Simulation summary

GW (G₀W₀@PBE) run on Janus SnSSe finished: calculated VBM–CBM gap = 1.3 eV; vs lab value: SnSSe (alloy, P-3m1): band gap 1.59 eV (nanostructure, diffuse reflectance)
PBE run on ZnMgO2 in #166, -2% uniaxial deformation along [1-100] finished: lowest optical phonon frequency at Γ (imaginary shown as negative) = 180.4 cm⁻¹
r2SCAN run on AlIn3P4 in #215, +1.2% equibiaxial strain in (001) finished: m_e* = 0.13 m₀
r2SCAN run on GeSiO4 in #20 finished: calculated VBM–CBM gap = 4.9 eV
r2SCAN run on GaInCu2O4 in #164 finished: K_0 = 153 GPa
optB88-vdW run on Zr6C5N in #12 finished: mean density of states in a window of roughly ±0.4 eV centred on E_F = 0.176 states/eV per atom
PBE run on TiSnPb2O6 in #99, +2.4% uniaxial deformation along [110] finished: unit cell dimension a = 5.727 angstrom, unit-cell parameter c = 4.238 angstrom, crystallographic density D_x = 8.090 g/cc, mean nearest-neighbour distance = 2.069 angstrom, shortest Pb nearest-neighbour distance = 2.546 angstrom, first-shell Pb bond distance (max.) = 2.915 angstrom
PET-MAD-S 1.6 (machine-learned potential) run on Al2Ta3Ti3C4 in #164, sheared by +4.5% between the [1-100] and [0001] axes finished: E_strain = 12.04 meV/atom, τ_shear = 6.593 GPa